DFT results

formula	space group	system	method	remark	result	experiment
tetragonal SiC3	P-4m2	-	GFN1-xTB (tight binding)	doubtful: the cell and its end members may not have kept one structure	energy of mixing from C and Si in the Fd-3m structure 585.3 meV/atom	-
ilmenite-type sodium bismuthate	-	-	PW91	-	calculated band gap 0.84 eV	band gap 2.6 eV
CsCl-type CsH	Pm-3m	(110) surface, 16.3 Å film	PBE+D3(BJ)	doubtful: it includes the strain energy of another functional's geometry	surface energy 0.25 J/m2	-
InAlN2	Cm	-	GGA-PBEsol	-	mean electron mass 0.16 m_e	-
TaNbN2	P-3m1	(10-10) surface, 7.5 Å film	WC	-	work function 4.03 eV	-
cubic zirconia	-	neutral Zr vacancy defect (Vac_Zr), 24-atom supercell, Zr-rich conditions	GGA-PBE	-	defect formation energy 15.73 eV	-
Mg2Zn3O5	R3m	neutral Zn-on-Mg antisite (site 2 of 2), 30-atom cell	GGA-PBE	-	mean outward shift of the defect site's first shell of neighbours 0.023 Å; largest shift of a host atom 0.041 Å	-
Fe (iron)	-	thin film exposing the (110) face, film thickness ~14 Å	GGA-PBE	-	net moment 2.26 μB/atom	-
NbN	I41md	(110) surface, 17.5 Å film	GGA-PBEsol	-	ionization energy 2.96 eV	-
hexagonal ordered Mg0.25Zn0.75Te	P63mc	-	GGA-PBE	-	density 4.932 g/cm³; mean distance to the nearest neighbour 2.695 Å; lattice constant a 8.845 Å; lattice constant c 7.264 Å; mean distance from Mg to its 4 nearest neighbours 2.799 Å; mean distance from Zn to its 4 nearest neighbours 2.686 Å	-
InP (indium phosphide)	-	(110) facet, 10.5 Å thick	PBE+D3(BJ)	-	electron affinity 4.18 eV	electron affinity 4.38 eV (single crystal, (110) face, photoelectric threshold minus gap)
orthorhombic NaCdSb	Pnma	-	r2SCAN meta-GGA	-	lattice constant a 7.990 Å; lattice constant b 4.741 Å; lattice constant c 8.532 Å	-
Al3GaPAs2Sb	Cm	-	rev-vdW-DF2	doubtful	mean electron mass 0.24 m_e	-
rhombohedral TiHfCN(11-20)	R3m	7.8 Å thick	GGA-PBEsol	-	density of states within about 0.2 eV of the Fermi level 0.289 states/eV per atom	-
trigonal ordered Sn0.2Si0.8C	P3m1	-	GGA-PBEsol	-	lattice constant a 3.175 Å; lattice constant c 13.07 Å	-
monoclinic Nb6O3Si2C	C2	-	GGA-PBEsol	doubtful: the cell and its end members may not have kept one structure	energy of mixing from Nb2OC and Nb2OSi in the Imm2 structure 104.2 meV/atom	-